Formula	Symmetry	Case	measured	Method	Remark	Result
Cs2AlHF4	P4/mmm	-	-	GGA-PBEsol	-	formation energy -2.65 eV per atom
Ba$_{2}$Al$_{3}$GaSe$_{8}$	#6	-	-	HSE	doubtful: it includes the strain energy of another functional's geometry	energy of mixing from BaGa2Se4 and BaAl2Se4 in the Cccm structure 0.590 meV/atom
Sc2Rh5P2	P4/mmm	neutral P-on-Rh antisite (14-fold site), 36-atom cell	-	MGGAC	-	density of states within about 0.4 eV of the Fermi level 0.411 states/eV per atom
H$_{4}$NBr phase III	-	sheet, layer number N = 1	-	HSE06+D3	-	cleavage energy 0.28 J/m²
palladium monoselenide (PdSe)	#84	-	PdSe (P42/mbc): volume 19.50 Å³/atom (153 K, diffraction)	PET-MAD-S 1.6 (machine-learned potential)	-	volume 19.9 Å³ per atom
KMgBi	#129	neutral interstitial Ar atom (Ar$_\text{i}$), 24-atom cell, chemical potentials of the pure elements	-	r²SCAN	-	formation energy 1.16 eV
MgInAl	P4/nmm	(100) surface, 9.3 Å film	-	HSE	-	work function 3.94 eV
Sr3SeTe2	Immm	-	-	GGA-PBEsol	-	volume 34.0 Å³ per atom